ordered Sc0.8In0.2N (R-3m, rhombohedral) by PBE0 => computed smallest direct gap 3.269 eV
spinel Mg2VO4, moments aligned ferromagnetically by r2SCAN => computed band gap 0.0 eV
MnNiP2S6 (C2, monoclinic), ε_biax = +2.4% in the (001) plane by HSE06 => largest spin moment on one atom 4.455 μB
W2GeSiO8 (P-4m2) by PET-OMat-S (machine-learned potential) => volume 27 Å³ per atom
ordered GaP0.5As0.5 (P3m1, trigonal), ε_biax = +2.4% in the (0001) plane by GFN1-xTB (tight binding) => volume 24 Å³ per atom
WSSe, sheet, in-plane εxx = εyy = +1.2% by r2SCAN => lowest optical phonon at the zone centre (negative if imaginary) 201.0 cm⁻¹
zinc indium telluride (I-4, tetragonal) by LDA => volume 31 Å³ per atom
aluminum phosphate (Pnma, orthorhombic) by r2SCAN => mean electron mass 0.47 electron masses
LuGaN2 (P4/mmm, tetragonal) by PET-MAD-S 1.6 (machine-learned potential) => volume 12 Å³ per atom
Ge2SSe (Pmn21), -1.2% biaxial strain in the (010) plane by HSE06@PBE => computed smallest direct gap 1.502 eV [expt.: unstrained Ge2SSe (alloy, Pnma): smallest direct gap 1.38 eV (polarised absorption and photoreflectance)]
TiTaSiGe (Pmmm, orthorhombic), ε_biax = -3% in the (010) plane by MACE-MPA-0 (machine-learned potential) => volume 15 Å³ per atom
Ge3SSe2 (Immm, orthorhombic) by PBE => volume 22 Å³ per atom
Na3Gd3ZnSb4 (Cmc2_1, orthorhombic) by PBE+U => net moment 0.7 μB per atom
marcasite iron disulfide, ε_biax = -2% in the (001) plane by PBE => energy relative to the unstrained cell 12.56 meV/atom, mean in-plane stress, positive in tension -7.504 GPa
Na6S5O (P3, trigonal), uniaxial [1-100] strain of +2% by PBEsol => lattice constant a 7.588 Å, lattice constant c 5.293 Å, density 2.006 g/cm³, mean distance to the nearest neighbour 2.269 Å, shortest distance from O to its first shell of neighbours 1.718 Å, longest distance from O to its first shell of neighbours 1.718 Å
GaSc2BN4 (Pm, monoclinic) by LDA => mean electron mass 0.76 electron masses